Compound  Space group  Case  Method  Remark  net spin moment [μB per atom]  experimental value
cubic CoPt7  No. 225  -1% biaxial strain in the (001) plane  HISS  doubtful  0.67  -
orthorhombic Hf4Mn  No. 72  +1% biaxial strain in the (001) plane, other dimensions held  BEEF-vdW  -  0.15  -
cubic Mn6FeInO2  No. 225  -  hybrid DFT (HSE06)  -  2.72  -
monoclinic Fe2P2O7  No. 12  +1% uniaxial strain along [010]  TASK  -  0.73  -
rhombohedral Fe4CoAl2  No. 166  at 4 GPa  DFT (LDA)  -  0.96  -
Ni3Fe  Pmmn  -3% biaxial strain in the (001) plane  DFT (r2SCAN)  -  1.24  unstrained Ni3Fe (Pm-3m): saturation moment per atom 1.183 μB (magnetic induction)
trigonal Cr2AsTe6  No. 162  on the lattice of Cr2SbTe6  SCAN+rVV10  -  0.49  -
tetragonal WMn2Zn  No. 123  -  r2SCAN-L  -  0.80  -